DFT results

CuAgIn₂S₂Se₂ in #1 | evGW0@r2SCAN | calculated smallest valence-to-conduction band gap at the same k-point 0.386 eV
Mg4S3Te in R3m | PBEsol | calculated smallest valence-to-conduction band gap at the same k-point 1.147 eV
wurtzite BeO | WC | calculated smallest valence-to-conduction band gap at the same k-point 7.501 eV [experiment: band gap 10.4 eV]
SnGeSi₄ in #156, under 2 GPa | GW (G0W0 from r2SCAN) | calculated smallest valence-to-conduction band gap at the same k-point 1.071 eV
ordered BaSe₀.₈Te₀.₂ in #71 | GW (G0W0 from HSE06) | calculated smallest valence-to-conduction band gap at the same k-point 3.197 eV
ordered Ca₀.₂₅Sr₀.₇₅S in #123 | HSE06 | calculated smallest valence-to-conduction band gap at the same k-point 3.399 eV
InCdF3 in Pm-3m, on the lattice of InZnF3 | HSE06 | calculated smallest valence-to-conduction band gap at the same k-point 4.130 eV
Au₂ZnSiS₄ in #82 | rev-vdW-DF2 | calculated smallest valence-to-conduction band gap at the same k-point 0.571 eV
tetragonal YNbO₄, +0.75% axial strain in the [001] direction | DD-RSH-CAM+SOC | calculated smallest valence-to-conduction band gap at the same k-point 6.987 eV [experiment: unstrained YNbO4 (monoclinic fergusonite, C2/c): band gap 4.55 eV (powder, UV-vis diffuse reflectance)]
In2Ga3P2As3 in R3m | r2SCAN | calculated smallest valence-to-conduction band gap at the same k-point 0.541 eV
SrBeAsH in #156 | DSH | calculated smallest valence-to-conduction band gap at the same k-point 3.193 eV
La₃CuSnSe₇ in #173, +2.4% equibiaxial strain in (0001) | LDA | calculated smallest valence-to-conduction band gap at the same k-point 1.451 eV
C₃IN in #11, under 6 GPa | r2SCAN0 | calculated smallest valence-to-conduction band gap at the same k-point 4.344 eV
ScGaAlN₃ in #107 | PBEsol | calculated smallest valence-to-conduction band gap at the same k-point 0.743 eV
SrPtAs₂O₈ in #12, keeping the BaPtAs₂O₈ lattice | GW (G0W0 from r2SCAN) | calculated smallest valence-to-conduction band gap at the same k-point 3.851 eV
Ag₂HgSnS₃Se in #8, ε = +2% along [010], all other strain components zero | PBE0-1/3 | calculated smallest valence-to-conduction band gap at the same k-point 1.977 eV